LaTlSTe [No. 160] by MS0 → calculated band gap 1.84 eV
W2TiC2Si [Amm2] by DFT-PBEsol → calculated band gap 0.00 eV
HfNbMo2 [Fm-3m] by hybrid DFT (HSE06) → calculated band gap 0.00 eV
Sn2Pb4SiO8 [No. 119] by r2SCAN+rVV10 → calculated band gap 1.85 eV
Ba2PtH4 [No. 139], at the lattice parameters of Sr2PtH4 by hybrid DFT (HSE06) → calculated band gap 2.47 eV
K3ScV2O8 [P-3m1] by hybrid DFT (HSE06) → calculated band gap 4.82 eV
Ag2B2TeS2Se [No. 5] by MN15-L → calculated band gap 1.49 eV
NaLaSn2O6 [No. 146] by HSE12s (remark: doubtful) → calculated band gap 4.44 eV
GaAl2P3 [Imm2] by DSH → calculated band gap 2.36 eV
NaBiTe2 [No. 166] by SCAN → calculated band gap 1.17 eV
CdHgS2 [No. 26] by r2SCANh → calculated band gap 1.25 eV
InSb3SeTe5 [Pm] by r2SCAN+D4+SOC (remark: doubtful: the gap is so narrow that the bands may be crossed or inverted) → calculated band gap 0.12 eV
CdTaN2 [No. 141] by hybrid DFT (HSE06) → calculated band gap 0.00 eV
NaAu2Cl3 [No. 139], at the lattice parameters of NaAg2Cl3 by hybrid DFT (HSE06) (remark: doubtful) → calculated band gap 0.74 eV
SrCa2Sb2 [No. 164] by hybrid DFT (HSE06) → calculated band gap 1.76 eV
Ba3SiO5 [No. 140] by HSE03 → calculated band gap 4.76 eV
RuPt2AgAl2 [P-4m2] by hybrid DFT (HSE06) → calculated band gap 0.00 eV
BeAg2I2Br2 [No. 42] by hybrid DFT (HSE06) → calculated band gap 3.60 eV
SrAgSb [P63mc], on the lattice of CaAgSb by hybrid DFT (HSE06) → calculated band gap 0.49 eV
TiZrNi2 [No. 38] by vdW-DF3-opt1 → calculated band gap 0.00 eV
Ta4Nb3Ti [P4/mmm] by r2SCAN+rVV10 → calculated band gap 0.00 eV
LaLuIr4B4N2 [No. 65] by hybrid DFT (HSE06) → calculated band gap 0.00 eV
Ti2Pt2Cu2InAl [P-4m2] by hybrid DFT (HSE06) → calculated band gap 0.00 eV
Hf2TiSiO8 [No. 35] by r2SCAN50 → calculated band gap 7.30 eV
Cd2Hg2SeS3 [No. 5] by hybrid DFT (HSE06) → calculated band gap 1.05 eV
HfZr3S3Se5 [P3m1] by HISS → calculated band gap 1.30 eV
SiH3Br [No. 31] by DFT (r2SCAN) → calculated band gap 4.96 eV
ScHfNO2 [I212121] by DFT-PBEsol → calculated band gap 2.19 eV
Ba2ZnAsSb [No. 11] by DFT-PBEsol → calculated band gap 0.22 eV
rhombohedral BaTiO3, +2.25% [11-20] uniaxial strain, lateral dimensions fixed by BEEF-vdW → calculated band gap 2.67 eV; vs measured: unstrained BaTiO3 (tetragonal perovskite): band gap = 3.2 eV (approximate value)
Zn3CdS4 [P-43m] by DD-RSH-CAM → calculated band gap 3.57 eV; vs measured: Cd0.25Zn0.75S (alloy, P63mc): band gap = 3.2 eV (film, optical absorption)
Hg2GeSiAs4 [No. 82], -2% axial strain in the [001] direction by hybrid DFT (HSE06) → calculated band gap 0.00 eV